Formula	Symmetry	System	Theory	Remark	Result	expt.
SnGe$_{3}$S$_{2}$Se$_{2}$	No. 44	-	DFT (PBE)	-	hole mass (harmonic mean over directions) 0.139 m_e	-
AlInO$_{3}$	No. 167	-	SevenNet-0 (machine-learned potential)	-	shear modulus (Hill average) 59.76 GPa; Young's modulus (Hill average) 160.6 GPa; elastic constant C11 291.9 GPa; elastic constant C12 202.8 GPa; elastic constant C13 83.88 GPa; elastic constant C33 255.2 GPa	-
SnGeSi$_{4}$O$_{12}$	No. 5	-	RPBE	-	electron effective mass 0.82 electron masses	-
Sc2In2GaN5	R3m	-	PET-OMat-S (machine-learned potential)	-	lowest optical phonon at the zone centre (negative if imaginary) 74.94 cm⁻¹	-
Bi2SSeTe	-	isolated sheet, in-plane εxx = εyy = +0.75%	HSE03	-	calculated band gap 1.6 eV	-
Ga$_{3}$AlN$_{2}$As$_{2}$	No. 156	external pressure of 5 GPa	DFT (PBE)	-	volume 16 Å³ per atom	-
ZnSnO3	R3c	-	DFT (PBE)	-	volume 12 Å³ per atom	-
BaCaF$_{4}$	No. 123	+3% (001) biaxial strain, out-of-plane dimension fixed	r2SCAN meta-GGA	-	energy relative to the unstrained cell 11.79 meV/atom; mean in-plane stress, positive in tension 4.184 GPa	-
Co$_{2}$NiAs	No. 82	-	DFT (PBE)	-	largest spin moment on one atom 1.520 μB	-
CoFe$_{2}$O$_{4}$	No. 227	biaxially strained by +1% in the (001) plane	DFT (PBEsol)	-	density 6.018 g/cm³; mean distance to the nearest neighbour 1.899 Å; shortest distance from Co to its first shell of neighbours 1.891 Å; longest distance from Co to its first shell of neighbours 1.891 Å; strain normal to the (001) plane -1.459 %	unstrained CoFe2O4 (spinel, Fd-3m): density = 5.29 g/cm³ (X-ray density)
AlVO4	Cmmm	-	DFT (PBE)	-	volume 10 Å³ per atom	-
TiNiCu	I4mm	-1% uniaxial strain along [110]	DFT-LDA	-	volume 12 Å³ per atom	-
MgHfTiO5	Amm2	-2.4% uniaxial strain along [001]	DFT (PBEsol)	-	hole mass (harmonic mean over directions) 2.977 m_e; energy relative to the unstrained cell 4.605 meV/atom; uniaxial stress, positive in tension -4.774 GPa	-
Sc$_{3}$PbC	No. 221	biaxially strained by -1.5% in the (001) plane	PET-MAD-S 1.6 (machine-learned potential)	-	volume 18 Å³ per atom	-
VReS3Te	P3m1, no. 156	-	PBE+D3(BJ)	-	density of states within about 0.2 eV of the Fermi level 0.722 states/eV per atom	-
rutile MnF$_{2}$	-	biaxially strained by +1.2% in the (001) plane	MACE-MPA-0 (machine-learned potential)	not the ground state	volume 14 Å³ per atom	unstrained MnF2 (P42/mnm): volume = 13.10 Å³/atom (diffraction)
TiV$_{4}$C$_{3}$	No. 194	external pressure of 5 GPa	DFT (PBEsol)	-	calculated band gap 0.0 eV	-
WMoTe$_{4}$	No. 187	-	optB88-vdW	-	formation energy -0.1 eV per atom	-
AgAu$_{2}$N	No. 123	-	PET-OMat-S (machine-learned potential)	-	volume 20 Å³ per atom	-
CdZnPBr	No. 160	-	rev-vdW-DF2	-	density 5.326 g/cm³; mean distance to the nearest neighbour 2.608 Å; lattice constant a 3.937 Å; lattice constant c 20.11 Å; mean distance from the Cd site to its 9 nearest neighbours 2.987 Å	-
BaAl$_{2}$SnO$_{6}$	No. 123	-	rigid-ion Morse (force field)	-	elastic constant C11 207.0 GPa; elastic constant C12 226.2 GPa; elastic constant C13 134.1 GPa; elastic constant C33 304.0 GPa; elastic constant C44 89.26 GPa	-
ScBiAl$_{2}$O$_{6}$	No. 146	uniaxial strain ∥ [1-100]: +1.6%	DFT (PBE)	-	calculated band gap 3.0 eV	-
α-AlF$_{3}$	No. 167	strained +2.25% in shear between [1-100] and [11-20]	optB88-vdW	-	calculated smallest direct gap 7.838 eV	unstrained AlF3 (R-3c): band gap = 11.0 eV (approximate value)
TiAg	No. 221	-	LDA (VWN)	-	density of states within about 0.2 eV of the Fermi level 1.270 states/eV per atom; mean Fermi velocity 2.520 10⁵ m/s; spin polarisation near the Fermi level 1.03 %; largest spin moment on one atom 0.629 μB	-